Calculated properties

## rock salt barium selenide (Fm-3m, no. 225), (001) in-plane biaxial strain of +0.75%
GGA-PBEsol results
isotropic aggregate VP: 3.680 km/s
polycrystalline transverse sound velocity: 2.121 km/s
elastic Debye temperature θD: 212.9 K

## half-Heusler TiPtGe (F-43m), at 6 GPa
PET-OMAD-S (machine-learned potential) results
isotropic aggregate VP: 5.119 km/s
polycrystalline transverse sound velocity: 2.449 km/s
elastic Debye temperature θD: 321.0 K

## cubic La1 Pb3 (Pm-3m, no. 221), under 4 GPa
PET-OMAD-S (machine-learned potential) results
isotropic aggregate VP: 2.628 km/s
polycrystalline transverse sound velocity: 0.984 km/s
elastic Debye temperature θD: 110.3 K

## tetragonal As4 Mg1 Na4 Zn3 (I-42m, no. 121)
DFT-LDA results
isotropic aggregate VP: 4.258 km/s
polycrystalline transverse sound velocity: 2.414 km/s
elastic Debye temperature θD: 296.2 K

## cubic BAs (F-43m), +2.4% uniaxial strain along [001]
GGA-PBEsol results
isotropic aggregate VP: 7.612 km/s
polycrystalline transverse sound velocity: 4.932 km/s
elastic Debye temperature θD: 672.4 K
observed: unstrained BAs (F-43m): Debye temperature = 668 K (single crystal, calorimetric, low-temperature heat capacity)

## zinc blende ZnSe (F-43m, no. 216)
PET-OMAD-S (machine-learned potential) results
isotropic aggregate VP: 4.308 km/s
polycrystalline transverse sound velocity: 2.277 km/s
elastic Debye temperature θD: 269.0 K
observed: longitudinal speed of sound = 4.27 km/s (298 K), transverse speed of sound = 2.46 km/s, Debye temperature = 273 K

## NbO (Pm-3m), at 3 GPa
PET-OMAD-S (machine-learned potential) results
isotropic aggregate VP: 7.438 km/s
polycrystalline transverse sound velocity: 4.034 km/s
elastic Debye temperature θD: 583.1 K
observed: NbO (ordered defect NaCl, Pm-3m) at ambient pressure: Debye temperature = 657 K (calorimetric, extrapolated to 0 K)

## 2H-SiC (P63mc), +1.6% biaxial strain in the (11-20) plane
GGA-PBEsol results
isotropic aggregate VP: 11.85 km/s
polycrystalline transverse sound velocity: 7.579 km/s
elastic Debye temperature θD: 1128 K
observed: unstrained SiC (3C, F-43m): Debye temperature = 1200 K (quoted as acoustic-phonon Debye temperature, approximate); unstrained SiC (phase not stated): longitudinal speed of sound = 12200 m/s, or 12.2 km/s (ceramic, ultrasonic pulse-echo), transverse speed of sound = 7.49 km/s

## antifluorite magnesium germanide, under 3 GPa
GGA-PBEsol results
isotropic aggregate VP: 6.234 km/s
polycrystalline transverse sound velocity: 3.798 km/s
elastic Debye temperature θD: 457.1 K
observed: Mg2Ge (Fm-3m) at ambient pressure: Debye temperature = 363 K (300 K)

## antiperovskite La3InN (Pm-3m, no. 221)
PET-OMAD-S (machine-learned potential) results
isotropic aggregate VP: 3.966 km/s
polycrystalline transverse sound velocity: 2.128 km/s
elastic Debye temperature θD: 237.4 K

## tetragonal Mg2 O3 Zn1 (I4/mmm, no. 139), (001) in-plane biaxial strain of +0.75%
GGA-PBEsol results
isotropic aggregate VP: 7.956 km/s
polycrystalline transverse sound velocity: 4.655 km/s
elastic Debye temperature θD: 723.8 K

## CsCl-type CaTl (Pm-3m, no. 221)
PET-OMAD-S (machine-learned potential) results
isotropic aggregate VP: 2.771 km/s
polycrystalline transverse sound velocity: 1.474 km/s
elastic Debye temperature θD: 161.5 K

## Heusler TiCu2Al, under 16 GPa
PET-OMAD-S (machine-learned potential) results
isotropic aggregate VP: 6.524 km/s
polycrystalline transverse sound velocity: 3.153 km/s
elastic Debye temperature θD: 461.0 K

## rock-salt ScN (Fm-3m)
PET-OMat-S (machine-learned potential) results
isotropic aggregate VP: 9.698 km/s
polycrystalline transverse sound velocity: 5.993 km/s
elastic Debye temperature θD: 871.1 K
observed: Debye temperature = 721 K

## cubic strontium hexaboride (Pm-3m, no. 221)
PET-OMAD-S (machine-learned potential) results
isotropic aggregate VP: 9.078 km/s
polycrystalline transverse sound velocity: 5.778 km/s
elastic Debye temperature θD: 866.6 K
observed: Debye temperature = 889 K

## rock-salt TiC (Fm-3m), at 12 GPa
PET-OMAD-S (machine-learned potential) results
isotropic aggregate VP: 9.349 km/s
polycrystalline transverse sound velocity: 5.389 km/s
elastic Debye temperature θD: 841.6 K
observed: TiC (Fm-3m) at ambient pressure: longitudinal speed of sound = 10.03 km/s (298 K), transverse speed of sound = 6.1 km/s (ceramic, 96% dense, pulse-echo ultrasonic), Debye temperature = 860 K (calorimetric)

## cubic perovskite potassium tantalate, under 2 GPa
PET-OMAD-S (machine-learned potential) results
isotropic aggregate VP: 7.168 km/s
polycrystalline transverse sound velocity: 4.156 km/s
elastic Debye temperature θD: 591.2 K
observed: KTaO3 (cubic perovskite, Pm-3m) at ambient pressure: Debye temperature = 594 K (from elastic constants)

## cubic Ca4 S3 Se1 (Pm-3m, no. 221)
GGA-PBEsol results
isotropic aggregate VP: 6.098 km/s
polycrystalline transverse sound velocity: 3.638 km/s
elastic Debye temperature θD: 420.5 K

## zinc blende cadmium telluride (F-43m, no. 216), +2.4% [110] uniaxial strain
GGA-PBEsol results
isotropic aggregate VP: 3.184 km/s
polycrystalline transverse sound velocity: 1.562 km/s
elastic Debye temperature θD: 160.5 K
observed: unstrained CdTe (F-43m): longitudinal speed of sound = 3.08 km/s, Debye temperature = 160 K (calorimetric, limit T to 0 K); unstrained CdTe (zincblende, F-43m): transverse speed of sound = 1.7 km/s (300 K)

## antifluorite rubidium selenide (Fm-3m, no. 225)
GGA-PBEsol results
isotropic aggregate VP: 2.744 km/s
polycrystalline transverse sound velocity: 1.460 km/s
elastic Debye temperature θD: 139.7 K

## tetragonal As1 B2 Sb1 (P-4m2, no. 115), (100) in-plane biaxial strain of +1%
GGA-PBEsol results
isotropic aggregate VP: 6.571 km/s
polycrystalline transverse sound velocity: 4.199 km/s
elastic Debye temperature θD: 545.8 K

## trigonal Al1 N2 Y1 (P3m1, no. 156), (0001) in-plane biaxial strain of -1%
GGA-PBEsol results
isotropic aggregate VP: 6.787 km/s
polycrystalline transverse sound velocity: 3.089 km/s
elastic Debye temperature θD: 430.5 K

## GaAl2PAs2 (Cm)
GGA-PBEsol results
isotropic aggregate VP: 5.897 km/s
polycrystalline transverse sound velocity: 3.344 km/s
elastic Debye temperature θD: 395.1 K

## antiperovskite potassium auride oxide, (001) in-plane biaxial strain of -1.5%
GGA-PBEsol results
isotropic aggregate VP: 3.217 km/s
polycrystalline transverse sound velocity: 1.824 km/s
elastic Debye temperature θD: 200.4 K

## fluorite-type lanthanum dihydride (Fm-3m, no. 225)
PET-OMat-S (machine-learned potential) results
isotropic aggregate VP: 4.466 km/s
polycrystalline transverse sound velocity: 2.460 km/s
elastic Debye temperature θD: 330.6 K
observed: Debye temperature = 243 K

## monoclinic Mg3 Se4 Zn1 (Cm, no. 8)
GGA-PBEsol results
isotropic aggregate VP: 4.432 km/s
polycrystalline transverse sound velocity: 2.107 km/s
elastic Debye temperature θD: 240.7 K

## diamond cubic silicon, under 4 GPa
PET-OMAD-S (machine-learned potential) results
isotropic aggregate VP: 8.441 km/s
polycrystalline transverse sound velocity: 4.595 km/s
elastic Debye temperature θD: 569.6 K
observed: Si (Fd-3m) at ambient pressure: longitudinal speed of sound = 9 km/s (293 K), transverse speed of sound = 5.39 km/s (single crystal); Si (diamond, Fd-3m) at ambient pressure: Debye temperature = 640 K (300 K)

## cubic Hf3 Ni4 Sn4 Ti1 (P-43m, no. 215)
GGA-PBEsol results
isotropic aggregate VP: 4.990 km/s
polycrystalline transverse sound velocity: 2.857 km/s
elastic Debye temperature θD: 360.8 K

## zinc-blende BeS (F-43m), -1.5% uniaxial strain along [111]
GGA-PBEsol results
isotropic aggregate VP: 8.847 km/s
polycrystalline transverse sound velocity: 5.247 km/s
elastic Debye temperature θD: 717.7 K

## rhombohedral Mg1 O2 Zn1 (R3m, no. 160), +1.5% [11-20] uniaxial strain
GGA-PBEsol results
isotropic aggregate VP: 6.617 km/s
polycrystalline transverse sound velocity: 3.142 km/s
elastic Debye temperature θD: 461.4 K

## Na3YLu2S6 (C2/m)
GGA-PBEsol results
isotropic aggregate VP: 4.597 km/s
polycrystalline transverse sound velocity: 2.728 km/s
elastic Debye temperature θD: 323.6 K

## rock salt zirconium carbide
PET-MAD-S 1.6 (machine-learned potential) results
isotropic aggregate VP: 8.010 km/s
polycrystalline transverse sound velocity: 4.887 km/s
elastic Debye temperature θD: 680.4 K
observed: longitudinal speed of sound = 8.24 km/s (298 K), Debye temperature = 690 K (NaCl type, from elastic constants)